Calculated properties

According to PBE+D3(BJ), a substitutional Cl impurity at the S site (ClS) (site 3 of 5) in S5SeSn3 (P3m1, trigonal) (5% Cl) has a theoretical max. energy gap near E_F of 0.565 eV and a theoretical E_LUMO − E_HOMO of 0.000 eV.

At the rSCAN level, Hf substituting for Sc in ScGe2SbTe5 (P3m1) (1 in 4) (remark: doubtful: the k-points may have missed a band edge, or a crossing of bands) shows a theoretical max. energy gap near E_F of 0.433 eV.

According to PBE, hexagonal iron selenide (P63/mmc, hexagonal) has a cell length a of 3.826 Å and a lattice parameter c of 5.015 Å. Measurements on FeSe (P63/mmc) find a = 3.617, c = 5.88 Å (NiAs type).

According to PBEsol, the hafnium titanate(100) surface (I-4m2, tetragonal) (5.8 Å film) has a conduction band minimum below the vacuum level of 4.05 eV.

According to PBE, the LiMg2Pt(110) surface (Fm-3m, cubic) (6.8 Å film) has a DOS near E_F (about ±0.2 eV) of 0.448 states/eV per atom.

According to PBE, a substitutional Sr impurity at the Ba site (SrBa) in As2BaCr2 (I4/mmm, tetragonal) (1 in 5) has a cell length a of 3.958 Å, a lattice parameter c of 13.63 Å, an avg. dopant–NN distance (8 neighbors) of 3.360 Å and a volume change per atom of -1.180 %.

At the PBE+D3 level, GaBAl4N6 (Cm) shows a conduction-band effective mass of 0.32 mₑ.

At the PBEsol level, As substituting for Si (next to 1 Ge and 3 Si) in GeSi3 (P-6m2) (1 in 24) shows a ΔE_sub of 0.35 eV.

According to PBEsol, MnCoB2 (Pmc21) has a magnetic moment of 0.48 μB per atom. Measurements on Co0.5Mn0.5B (alloy, Pnma) find a saturation moment per atom of 0.4245 μB (VSM).

According to PBEsol, Cd2MgSe4Zn (Pm, monoclinic) has a bulk modulus B of 53 GPa.

At the PBEsol level, the (010) surface of HfMoSi (Pnma) (6.9 Å film) shows an average nearest-neighbor distance of 2.554 Å, a separation of the film's two opposite outermost atomic planes of 5.461 Å and a shortest interatomic contact of 2.482 Å.

According to PBEsol, a substitutional Cl impurity at the N site (ClN) in titanium nitride (1 in 16) has a ΔE_sub of 4.03 eV.